Calculated properties

At the DFT (r2SCAN) level, Al3B3As4Sb2 (space group P3m1, #156) (+0.75% equibiaxial strain in (0001)) shows a lattice parameter along the a axis of 3.839 Å, a c lattice constant of 19.03 Å, a crystallographic density D_x of 4.488 g/cc, an average nearest-neighbor distance of 2.294 Å, a minimum first-shell coordination distance d_min of Sb of 2.271 Å and a longest Sb bond length in the first coordination shell of 2.529 Å.
According to DFT (PBEsol), Lu3O4Br (space group P4/mmm, #123) (remark: doubtful: the cell is unstable against strain in DFT) has a c11 of 194.9 GPa, a c12 of 74.77 GPa, a c13 of 19.19 GPa, a c33 of 92.64 GPa and a c44 of -11.90 GPa.
At the hybrid DFT (HSE06) level, LaSc3N4 (space group P-43m, #215) (fixed YSc3N4 cell) shows a calculated lowest direct band-gap energy E_dir of 3.235 eV.
According to DD-r2SCANH, BaSnHgO2Cl2 (space group Cm, #8) (fixed SnPbHgO2Cl2 cell) has a calculated lowest direct band-gap energy E_dir of 4.308 eV.
At the DFT (LDA) level, Ag3CuIn2 (space group Pm, #6) shows a volume of 17.0 A^3/atom.
According to DFT (LDA), SnGe8Pb3 (space group Pmm2, #25) (at a pressure of 1.5 GPa) has a N(E) within ~0.4 eV of E_F of 0.169 states/eV per atom.
At the DFT (LDA) level, RaSrPd2O6 (space group P3m1) shows a m_h* (harmonic average over directions) of 2.859 m0.
According to DFT (PBEsol), In2Al3As3P2 (space group R3m) (+1% biaxial strain in the (0001) plane) has a volume of 24.2 A^3/atom.
At the DFT (r2SCAN) level, D022 TaNi3 (space group I4/mmm) (-2.4% biaxial strain in the (100) plane) shows a N(E) within ~0.2 eV of E_F of 0.369 states/eV per atom, a ⟨v_F⟩ of 4.512 10⁵ m/s, an E_strain of 14.11 meV per atom and an average in-plane stress (tensile positive) of -8.130 GPa.
At the DFT (PBEsol) level, BaAu3Si (space group R3m, #160) shows a softest optical mode frequency at q = 0 (negative if unstable) of 29.94 cm-1.
According to AFQMC, AgAlSe2 (space group P-4m2) has a cohesive energy per atom of 3.640 eV per atom.
At the WC level, Li2BaP2 (space group I4/mmm) shows a formation energy of -0.87 eV per atom.
According to DFT (PBEsol), Pb3Zr2SnO9 (space group P3m1, #156) has a θ_D from the mean sound velocity of 351.0 K.
According to hybrid DFT (HSE06), MgSnO3 (space group Amm2) has a lattice parameter along the a axis of 3.186 Å, a lattice constant b of 5.885 Å, a c lattice constant of 8.894 Å, a crystallographic density D_x of 3.804 g/cc, an average nearest-neighbor distance of 1.951 Å and a mean Mg–neighbor distance (5 nearest neighbors) of 2.061 Å.
At the SCAN+rVV10 level, ordered In0.5Al0.5Se (space group I4/mcm, #140) shows a formation energy of -0.81 eV per atom.
At the DFT (r2SCAN) level, MgB2SiO6 (space group R-3, #148) (remark: doubtful) shows a m_h* (harmonic average over directions) of 1.407 m0.
At the DFT (PBEsol) level, Ti6Mn3TlIn2 (space group Cmmm, #65) (remark: doubtful: it relaxed to a cell whose proportions differ from the given one's by over 8%) shows a bulk modulus B of 131 GPa.
As measured, PdSe2 (orthorhombic, Pbca) has a band gap of 0.4 eV (polycrystal, thermal gap, p-type). According to DFT (LDA), palladium diselenide (space group Pa-3, #205) (at a pressure of 4 GPa) has a calculated band gap of 0.00 eV.
At the DFT (PBEsol) level, Ta3Mo (space group P4/nmm, #129) shows a N(E) within ~0.2 eV of E_F of 1.071 states/eV per atom.
At the HSEsol level, TaNb2Au6Pb3 (space group Cmmm, #65) shows a calculated band gap of 0.00 eV.
When unstrained TiO2 (phase not stated) is measured, the band gap is 3.03 eV (0 K, direct). According to hybrid DFT (HSE06), titanium dioxide (space group Pna21, #33) (fixed GeO2 cell) has a calculated band gap of 5.65 eV.
At the DFT (PBEsol) level, Sc3Zn2Al (space group P-3m1, #164) shows a formation energy of -0.41 eV per atom.
At the mBEEF level, CdAgBi (space group P63mc) shows a volume of 25.4 A^3/atom.
According to r2SCAN+SOC, Zr4CdGa (space group I422) has a volume of 21.4 A^3/atom.
At the hybrid DFT (HSE06) level, NiAs-type AuSn (+1.2% equibiaxial strain in (0001)) shows a softest optical mode frequency at q = 0 (negative if unstable) of 47.15 cm-1.
At the hybrid DFT (HSE06) level, PbGe5Si2 (space group Pmm2, #25) shows a volume of 24.0 A^3/atom.
Experimentally, unstrained HfB2 (P6/mmm) has a band gap of 0 eV (a metal, no gap). According to hybrid DFT (HSE06), AlB2-type hafnium diboride (space group P6/mmm, #191) (+3% uniaxial strain parallel to [11-20]) has a calculated band gap of 0.00 eV.
At the hybrid DFT (HSE06) level, Ag2ZnSiTe4 (space group I-42m, #121) shows a formation energy of -0.26 eV per atom.
At the hybrid DFT (HSE06) level, Ir3Zn (space group P4/mmm, #123) shows a θ_D from the mean sound velocity of 381.4 K.
Experiment gives unstrained CdTe (F-43m) a volume of 34.01 Å³/atom (diffraction). At the optB88-vdW level, wurtzite CdTe (space group P63mc) (+0.5% uniaxial strain along [0001]) shows a volume of 36.6 A^3/atom.
At the hybrid DFT (HSE06) level, IrCo2Al3 (space group Cmmm, #65) shows a N(E) within ~0.2 eV of E_F of 0.206 states/eV per atom.
According to DFT (LDA), CsAg2Bi (space group Pmmn, #59) has a formation energy of -0.14 eV per atom.